Calculated properties

## C23H11F5Se2S2 (P-1)
HSE06+D3(BJ) results
remark: doubtful
directional harmonic mean hole mass ⟨1/m$_h$*⟩⁻¹: 4.531 m₀

## ordered Hf$_{0.25}$Zr$_{0.25}$Ti$_{0.5}$O$_2$ (Cm), -1.6% biaxial strain in the (001) plane
DFT (PBEsol) results
effective mass of electrons: 0.92 m₀

## Li2TlCl5 (I4mm)
PET-OMAD-S (machine-learned potential) results
atomic volume: 37.4 Å³/atom

## Ga$_4$BP$_5$ (R3m)
AK13 results
effective mass of electrons: 0.25 m₀

## Ca3Ag2Sn (P4/mmm)
hybrid DFT (HSE06) results
near-Fermi-level density of states (DOS, window half-width ≈ 0.2 eV): 0.406 states/eV per atom
isotropic Young's modulus in the Voigt–Reuss–Hill (VRH) scheme: 52.50 GPa
second-order elastic constant C$_{13}$: 29.57 GPa
second-order elastic constant C$_{44}$: 27.44 GPa

## fluorite-type PtSn$_2$, -1.5% biaxial strain in the (111) plane
hybrid DFT (HSE06) results
computed band gap: 0.00 eV

## orthorhombic perovskite calcium titanium oxide
MACE-MPA-0 (machine-learned potential) results
atomic volume: 11.5 Å³/atom
observed: volume = 11.18 Å³/atom (298 K, diffraction)

## AlB$_4$NP$_4$ (R3m), at 5 GPa
DFT (r2SCAN) results
calculated density: 2.982 g/cm^3
average nearest-neighbour interatomic distance: 1.884 Å
shortest bond length from P to its first coordination sphere: 1.924 Å
longest P bond length in the first coordination shell: 1.950 Å
relative change in volume ΔV/V$_0$: -3.370 %

## alpha-diindium tritelluride
vdW-DF-C09 results
ΔE$_f$: -0.21 eV atom⁻¹
observed: In2Te3 (ZnS type, F-43m): formation enthalpy = -199 kJ/mol (298 K)

## MgNi$_2$O$_3$ (Immm)
vdW-DF-cx results
remark: not the ground state
near-Fermi-level density of states (DOS, window half-width ≈ 0.4 eV): 0.434 states/eV per atom
spin polarization P close to the Fermi level: -14.25 %
maximum local spin moment: 1.448 Bohr magnetons

## ZrSi$_5$C$_6$ (P-4m2)
GFN1-xTB (tight binding) results
atomic volume: 12.1 Å³/atom

## Mg$_3$La$_3$NiPd$_2$ (P-62m), -1% biaxial strain in the (10-10) plane
DFT (r2SCAN) results
atomic volume: 23.3 Å³/atom

## orthorhombic URe$_2$
DFT (PBEsol) results
atomic volume: 17.5 Å³/atom
observed: volume = 18.12 Å³/atom (diffraction)

## C$_2$H$_{12}$Ga$_2$N$_2$ (P2$_1$/c), at 1.5 GPa
HSE06+BSE results
binding energy of the lowest Q = 0 exciton: 1.064 eV
E$_X$ (lowest bright state): 5.048 eV
real part of the complex refractive index at 589 nm with excitonic effects: 1.885

## WNb2S6 (P-6m2), at 0.5 GPa
rev-vdW-DF2 results
computed band gap: 0.00 eV

## CaAuF$_5$ (P-1)
DFT (r2SCAN) results
ΔE$_f$: -2.47 eV atom⁻¹